cubic BaTiO3 (Pm-3m) by HSE03 → calculated lowest direct band-gap energy E_dir 3.038 eV; vs measured: band gap 3.41 eV (thermal gap from high-temperature equilibrium conductivity (above 600 C), conductivity minimum vs PO2)
BC2N (#17), +2% uniaxial strain along [001], other dimensions held by GW (G0W0 from PBE) → calculated lowest direct band-gap energy E_dir 3.672 eV
ordered GeHf0.5Ti0.5O3 (#123) by DFT (LDA) → calculated lowest direct band-gap energy E_dir 1.506 eV
lanthanum scandate (#12), -1% biaxial strain in the (100) plane by DFT-PBEsol → calculated lowest direct band-gap energy E_dir 3.160 eV; vs measured: unstrained LaScO3 (Pnma): band gap 6.0 eV (onset of optical conductivity)
ordered InTe0.5Se0.25S0.25, isolated sheet, +1.5% uniaxial strain along a shortest lattice vector, other dimensions held by HSE06@PBE → calculated lowest direct band-gap energy E_dir 1.551 eV
hexagonal cadmium sulphide, -0.8% biaxial strain in the (0001) plane by GW (G0W0 from PBE) → calculated lowest direct band-gap energy E_dir 1.804 eV; vs measured: unstrained CdS (wurtzite, P63mc): band gap 2.41 eV (direct)
ordered Mg0.5Zn0.5Se (#160) by PBE0@PBE → calculated lowest direct band-gap energy E_dir 3.344 eV
yttrium niobate (#65), at 4.5 GPa by HSE06@PBE → calculated lowest direct band-gap energy E_dir 4.523 eV; vs measured: YNbO4 (C2/c) at ambient pressure: optical gap 4.4 eV (luminescence excitation spectrum)
CuAu-ordered GaAs0.5Sb0.5 (#115), on the lattice of Al2AsSb by DFT-HSE06 → calculated lowest direct band-gap energy E_dir 0.369 eV; vs measured: unstrained GaAs0.5Sb0.5 (alloy, F-43m): band gap 0.81 eV
metatelluric acid (#19), -2.25% biaxial strain in the (001) plane, other dimensions held by rev-vdW-DF2 → calculated lowest direct band-gap energy E_dir 1.625 eV
InScO3 (#156), on the lattice of LaScO3 by DFT-PBE → calculated lowest direct band-gap energy E_dir 1.433 eV
ordered W0.5Mo0.5S2, isolated sheet, +1.5% biaxial strain in its plane by GFN1-xTB (tight binding) → calculated lowest direct band-gap energy E_dir 1.553 eV
MgLaYO4 (#107) by HSE06@PBE → calculated lowest direct band-gap energy E_dir 4.669 eV
ScInGaN3 (#44), -1.2% biaxial strain in the (001) plane by SCAN → calculated lowest direct band-gap energy E_dir 1.745 eV
rock-salt KCl (Fm-3m), -2.4% biaxial strain in the (001) plane by MS2 → calculated lowest direct band-gap energy E_dir 5.803 eV; vs measured: unstrained KCl (NaCl structure, Fm-3m): band gap 8.5 eV (approximate value)
PbMgS2 (#160), at 6 GPa by DFT-PBE → calculated lowest direct band-gap energy E_dir 1.421 eV
Zn6S3SeTe2 (#156), -1.6% biaxial strain in the (0001) plane by DFT-PBE → calculated lowest direct band-gap energy E_dir 0.533 eV
ordered Sn0.2Ge0.8Se0.2Te0.8 (#8), +2% biaxial strain in the (010) plane by DFT-PBE → calculated lowest direct band-gap energy E_dir 0.550 eV
MgZn2O3 (#146) by DFT-PBE → calculated lowest direct band-gap energy E_dir 1.539 eV; vs measured: MgZn2O3 (alloy, P63mc): band gap 3.99 eV (film, optical transmission)
stannite-type CZTS by DFT (LDA) (remark: doubtful: the gap is so narrow that the bands may be crossed or inverted) → calculated lowest direct band-gap energy E_dir 0.030 eV
chalcopyrite MgSiAs2 (I-42d) by DFT-PBEsol → calculated lowest direct band-gap energy E_dir 1.061 eV; vs measured: optical gap 1.83 eV (at an unstated temperature)
TeMoO6 (#123), at 20 GPa by DFT-r2SCAN → calculated lowest direct band-gap energy E_dir 2.249 eV
HfPtS4 (P2/m), -0.75% biaxial strain in the (100) plane by GW (G0W0 from PBE) → calculated lowest direct band-gap energy E_dir 1.479 eV
InAlSe3 (#155) by DFT (LDA) (remark: doubtful: the gap is so narrow that the bands may be crossed or inverted) → calculated lowest direct band-gap energy E_dir 0.272 eV